Compound, Space group, System, Method, Remark, Magnetic moment per atom [μ_B/atom], expt.
FeNaGe2O6 pyroxene, -, -, HISS, not the ground state, 0.50, -
ZrFeRhGa, F-43m, "(110) surface, 8.6 Å film", DFT-LDA, -, 0.20, -
Ru3CoAl4, I4/mmm, "(100) surface, 6.2 Å film", r2SCAN meta-GGA, -, 0.21, -
Zr4Co3NiGe4, I-42m, -, mBEEF, doubtful, 0.12, -
Al5Ni2Co2Rh, "P4/mmm, no. 123", -, HSE06 hybrid DFT, -, 0.20, -
IrPtCo6Si4, Pm, -, DFT (PBEsol), -, 0.19, -
OsKOBr4, "C2/m, no. 12", "2D sheet, 2-layer", DFT-LDA, doubtful, 0.00, -
Pd5MnMg4, "P4/mmm, no. 123", -, HSE12s, not the ground state, 0.49, -
NiCoFe2(110) slab, "Pmmm, no. 47", 6.1 Å thick, r2SCAN meta-GGA, -, 2.04, -
MgV2Cl6, C2/m, -, rVV10, not the ground state, 0.67, -
FePtO2(11-20) slab, "R-3m, no. 166", 8.3 Å thick, r2SCAN meta-GGA, -, 1.18, -
BaSrLa2Co4O10, I4/mmm, -, BEEF-vdW, -, 0.58, -
Sn2VBaF8(010) slab, "P-1, no. 2", 5.5 Å thick, HSE06 hybrid DFT, -, 0.25, -
Ni3Pd2Co3(11-20) slab, "R3m, no. 160", 3.8 Å thick, r2SCAN+rVV10, -, 1.18, -
CrCoP2(001) slab, "P21/m, no. 11", 5.8 Å thick, HSE06 hybrid DFT, -, 0.77, -
CrCu2Na2Te4, "C2/m, no. 12", -, HSE06 hybrid DFT, -, 0.30, -
Ni2Co6Fe, -, "(001)-oriented film, thickness: approx. 10 Å, indexing: ordered cell, substitution: Pt for outermost Co", DFT (PBEsol), -, 1.25, -
Co5Fe(110) slab, "P4/mmm, no. 123", 5.2 Å thick, HSE06 hybrid DFT, "doubtful: the cells may be in different spin or electronic states, so their differences needn't come from the stated change", 2.08, -
Co2Fe6N, -, "(101)-oriented film, thickness: approx. 8 Å, indexing: ordered cell, substitution: Cu for outermost Co", DFT (PBEsol), -, 1.74, -
Ga3Co4Ta(100) slab, "I4/mmm, no. 139", 8.2 Å thick, r2SCAN meta-GGA, -, 0.41, -
FeRu3Sc4(100) slab, "I4/mmm, no. 139", 11.2 Å thick, r2SCAN+rVV10, -, 0.40, -
AgNi2Cu2, Fmm2, -, DFT (PBEsol), -, 0.17, -
Fe5O8, C2/m, "(100) surface, 9.5 Å film", r2SCAN meta-GGA, -, 1.38, -
NiAgO2, -, "(001)-oriented film, thickness: approx. 7 Å, indexing: ordered cell, substitution: Cu for outermost Ag", DFT (PBEsol), -, 0.24, -
AuNi(001) slab, "P4/nmm, no. 129", 13.9 Å thick, DFT-LDA, -, 0.22, -
Co2AgAl4, R-3m, "(11-20) surface, 4.2 Å film", PBEsol+SOC, -, 0.27, -
quaternary Heusler SnCoRhMn, -, -, MS-B86bl, -, 1.27, "saturation moment per atom 1.208 μB (5 K, SQUID magnetometry)"
PbMnTeO6, "P312, no. 149", -, r2SCAN+rVV10, not the ground state, 0.33, -
CuNi3(010) slab, "C2/m, no. 12", 3.7 Å thick, HSE06 hybrid DFT, "doubtful: the run may have ended in a false, metastable or unconverged electronic or spin state", 0.68, -
FeNi, -, "(110)-oriented film, ≈9-Å-thick layer, film plane {100} in the underlying cubic frame, outermost Fe exchanged for Ru", vdW-DF-cx, -, 1.19, -
Cr2Al3, P4132, "(001) surface, 9.7 Å film", DFT (PBEsol), doubtful, 0.03, -
VP2S6, "R3, no. 146", "2D sheet, 1L nanosheet", DFT-LDA, -, 0.11, -